Formula  Space group  Method  Volume [Å³/atom]  expt.
Li<sub>3</sub>TlMg<sub>4</sub>F<sub>12</sub>  Im-3, cubic  DFT (r2SCAN)  10.8  -
LiWF<sub>6</sub>  P-1, triclinic  r2SCAN+U  12.9  -
C<sub>17</sub>H<sub>11</sub>MnN<sub>5</sub>S<sub>2</sub>  C2/c, monoclinic  r2SCAN+rVV10  11.6  -
Fe<sub>2</sub>PdPt<sub>3</sub>  Fddd, orthorhombic  DFT (r2SCAN)  14.4  -
Y<sub>5</sub>Ru  C2/m, monoclinic  DFT (r2SCAN)  28.9  -
La2Cu2Si3  Cmcm  DFT (r2SCAN)  19.6  -
SrAg<sub>10</sub>In<sub>2</sub>  Fmmm, orthorhombic  DFT (r2SCAN)  20.2  -
TiRhPtAl  I-4m2, tetragonal  DFT (r2SCAN)  14.5  -
C<sub>4</sub>H<sub>5</sub>N<sub>5</sub>O<sub>4</sub>  Pc, monoclinic  r2SCAN+rVV10  9.4  volume = 9.87 Å³/atom (170 K, diffraction)
LiTeO<sub>2</sub>Cl  P2<sub>1</sub>/m, monoclinic  r2SCAN+rVV10  17.0  -
Ru3Rh2Pt  C2/m  DFT (r2SCAN)  13.9  -
anti-Ruddlesden-Popper Sr<sub>4</sub>Sb<sub>2</sub>O  I4/mmm, tetragonal  r2SCAN+rVV10  30.2  -
KNpF<sub>4</sub>  Cmmm, orthorhombic  DFT (r2SCAN)  16.8  -
Ti<sub>12</sub>PtAl<sub>3</sub>  P4/mmm, tetragonal  DFT (r2SCAN)  16.4  -
VPd<sub>12</sub>Zn<sub>3</sub>  P4/mmm, tetragonal  DFT (r2SCAN)  14.5  -
La3AcRu  C2/m  DFT (r2SCAN)  35.9  -
Au<sub>4</sub>Ga<sub>2</sub>Sn  R-3m, rhombohedral  DFT (r2SCAN)  20.4  -
BaIn  I4/mmm  DFT (r2SCAN)  37.5  -
Ti<sub>3</sub>Nb<sub>3</sub>Al<sub>2</sub>  Pmmm, orthorhombic  DFT (r2SCAN)  16.9  -
Co5Zn2GaB2  P4/mbm  DFT (r2SCAN)  10.1  -
SrTi(PO<sub>4</sub>)<sub>2</sub>  C2/c, monoclinic  DFT (r2SCAN)  13.0  volume = 12.90 Å³/atom (293 K, diffraction)
CaY2S4  Fd-3m  r2SCAN+rVV10  26.8  -
Y3RhAg  C2/m  DFT (r2SCAN)  24.6  -
TlAg<sub>2</sub>(CO<sub>3</sub>)<sub>2</sub>  P-1, triclinic  DFT (r2SCAN)  14.9  -
Mg<sub>3</sub>Zn<sub>2</sub>Ga<sub>3</sub>  Cmcm, orthorhombic  DFT (r2SCAN)  18.1  -
Na4ICl3  P2/c  r2SCAN+rVV10  24.4  -
VOF2  P2  r2SCAN+U  12.6  -
ZrTiC  C2/m, monoclinic  DFT (r2SCAN)  15.2  -
Pt3CuZn2  P4/mmm  DFT (r2SCAN)  13.9  -
FrPuF<sub>6</sub>  R-3, rhombohedral  r2SCAN+U  20.1  -
SrSnBi  Cm  r2SCAN+rVV10  33.4  -
Ce4 S5 U1  I4/m  DFT (r2SCAN)  24.0  -